Computed values

Pd2 Ru3 Sc6 (Immm, orthorhombic) by DFT-LDA → density of states within about 0.4 eV of the Fermi energy 0.525 states/eV per atom
Cs2 F6 Ga1 K1 (Fm-3m, cubic) by DFT-LDA → theoretical band-gap energy 6.07 eV
C14H9I (Pnma, orthorhombic) by rVV10 → cell volume per atom 11.0 Å³ per atom [lab value: volume = 11.48 Å³/atom (293 K, diffraction)]
xenon (Im-3m, cubic) by MGGAC (remark: doubtful) → hole effective mass m_h* harmonically averaged over directions 2.365 m0